Calculations on MgSc2C2 (P-3m1) with revPBE yield a calculated E_g of 0.00 eV.

Calculations on NbTiO4 (I-4m2, no. 119) with GGA-PBEsol yield a calculated E_g of 0.00 eV.

Calculations on BaBi2 (P6/mmm) (on the lattice of BaSb2) with GGA-PBE yield a calculated E_g of 0.00 eV.

With HSE, we obtain for Sn5SeTe4 (I4/mmm) (on the lattice of Pb5SeTe4) (remark: doubtful: the k-points may have missed a band edge, or a crossing of bands) a calculated E_g of 0.23 eV.

With HSE06@PBE, we obtain for W2MoO9 (Cmmm, no. 65) (biaxially strained by +1% in the (010) plane) a calculated E_g of 1.81 eV.

Calculations on InGaAl2PAs3 (Amm2) with HSE06@PBE yield a calculated E_g of 1.23 eV.

With HSE06@PBE, we obtain for GeSnO2 (P4mm, no. 99) a calculated E_g of 1.40 eV.

With HSE06@PBE, we obtain for Sr2InTaO6 (I4/m, no. 87) a calculated E_g of 6.06 eV. When Sr2InTaO6 (P21/c) is measured, the band gap is 3.84 eV (powder, diffuse reflectance).

Calculations on Ga3PAs2 (Cc) with GW (G0W0 from PBE) yield a calculated E_g of 1.71 eV.

Calculations on BaTiO3 (Pm-3m, no. 221) (at the lattice parameters of SrTiO3) with HSE03 yield a calculated E_g of 3.10 eV. In experiments on unstrained BaTiO3 (Pm-3m), the band gap is 3.41 eV (thermal gap from high-temperature equilibrium conductivity (above 600 C), conductivity minimum vs PO2).

With r2SCAN+D3(BJ), we obtain for In2PAs (P-4m2, no. 115) (biaxially strained by -1% in the (100) plane) a calculated E_g of 0.73 eV.

With GGA-PBEsol, we obtain for LaOs3Si2 (P6/mmm, no. 191) a calculated E_g of 0.00 eV.